Computed values

Q: What does HSE06@PBE give for an atomically thin sheet of Janus SnSSe (2 layers thick)?
A: The computed bandgap energy is 1.45 eV.
In the lab, SnSSe (alloy, P-3m1) shows a band gap of 1.59 eV (nanostructure, diffuse reflectance).

Task: estimate the DFT (PBE) result for the (1 1 1) surface of germanium (Ge) (16.6 Å film with H-terminated surfaces).
Answer: E_surf with the bulk solid and H2 molecules as reference states 0.277 J/m²

Task: estimate the PET-OMAD-S (machine-learned potential) result for the neutral Pb_Ti defect (5-fold site) in Ti2ZrPb3O9 (Cm, No. 8) (30 atoms per supercell, pure elements as reference).
Answer: E_f 7.80 eV

Q: What does r2SCAN meta-GGA give for Sc2Pt3Si2 (Pbam)?
A: The DOS near EF (about ±0.4 eV) is 0.203 states/eV per atom.

Q: What does r2SCAN meta-GGA give for ZnMg4CdO6 (P1, No. 1) (remark: doubtful: it includes the strain energy of another functional's geometry)?
A: The mixing enthalpy with respect to R3 CdZn5O6 and R3 CdMg5O6 is -2.527 meV atom⁻¹.

Task: estimate the DFT (PBE) result for MoTiC (P3m1, No. 156).
Answer: softest optical mode frequency at q = 0 (negative if unstable) 172.0 cm⁻¹

Task: estimate the DFT-LDA result for a sheet of NbMoS4 (Cm) (1 layer) (remark: doubtful: it includes the strain energy of another functional's geometry).
Answer: formation enthalpy -1.08 eV atom⁻¹

Task: estimate the RPBE+D3 result for ordered SnS0.5Se1.5 (P21/m, No. 11).
Answer: computed minimum direct energy gap 0.831 eV

Task: estimate the r2SCAN meta-GGA result for Au2Pd (I4/mmm, No. 139).
Answer: DOS near EF (about ±0.2 eV) 0.365 states/eV per atom and average electron speed at the Fermi level 8.432 10⁵ m/s

Task: estimate the r2SCAN meta-GGA result for a neutral Hf vacancy in HfTiO4 (Pc) (24-atom cell).
Answer: cell spin magnetic moment 4 Bohr magnetons and max. atomic spin moment ms 0.622 Bohr magnetons

Task: estimate the DFT-LDA result for the neutral H_i defect in Ti2CN (R-3m, No. 166) (28-atom host supercell).
Answer: DOS near EF (about ±0.4 eV) 0.319 states/eV per atom

Task: estimate the DFT (PBE) result for the neutral O_i defect in aluminum (Al) (27-atom host supercell).
Answer: max. displacement of host atoms 0.140 Å